Simulation summary

- RaSrAs2 (P-62m): HSE06 calculated band-gap energy 0.84 eV
- TaOCl2 (tantalum oxide dichloride) (C2/m): HSE06+D3 average volume per atom 19.4 Å³/atom
- Mo2CoB2 (Immm): r2SCAN density 8.93 g cm⁻³, formation energy ΔEcp relative to the most competing phases -8 meV atom⁻¹, crystal binding energy relative to isolated atoms 6.13 eV per atom, density of states at the Fermi level 0.52 per eV per atom
- Cs2Rh2AuBi2 (I4/mmm): r2SCAN total magnetic moment per atom 0.00 μB/atom
- Nb4C3H (Pm-3m): r2SCAN average volume per atom 11.0 Å³/atom
- Pb(SCN)Cl (P-1): r2SCAN density 4.38 g cm⁻³, formation energy ΔEcp relative to the most competing phases 178 meV atom⁻¹, crystal binding energy relative to isolated atoms 4.27 eV per atom
- karrooite (magnesium dititanate) (Cmcm): HSE06 calculated band-gap energy 4.48 eV [expt.: band gap = 3.6 eV (298 K)]
- ZrTcGa (Imma): linear response in PBEsol electron-phonon coupling strength 0.46
- CaCu2SiSe4 (I222): r2SCAN electron DOS mass 0.393 mₑ, electron effective mass in the lightest direction 0.314 mₑ, heaviest principal electron mass 0.522 mₑ, energy separation to the next conduction band at the CBM 1.46 eV, hole DOS mass 0.36 mₑ, smallest principal effective mass of holes 0.253 mₑ
- SrHfS3 (Pnma): r2SCAN+rVV10 CBM effective mass 0.54 mₑ
- rhombohedral zinc indium sulfide (R3m): DD-RSH-CAM with spin-orbit coupling calculated band-gap energy 1.47 eV [expt.: band gap = 2.86 eV (single crystal, optical absorption at room temperature)]
- YAlSn2 (P4/mmm): PBEsol total magnetic moment per atom 0.00 μB/atom
- Li2AgAs (Cmcm): HSE06 calculated band-gap energy 0.47 eV
- RbBi2 (Fd-3m): PBEsol bulk resistivity at room temperature 32.1 μΩ·cm
- LiCaCl3 (R-3c): r2SCAN+rVV10 calculated band-gap energy 6.26 eV
- LuAl2 (P6/mmm), element: Al: r2SCAN+rVV10 principal EFG component Vzz at Al 1.78 10²¹ V/m², asymmetry parameter of the electric field gradient at the aluminum site 0.00, ²⁷Al quadrupolar coupling constant 6.30 MHz, max. ν_NQR(²⁷Al) 1.89 MHz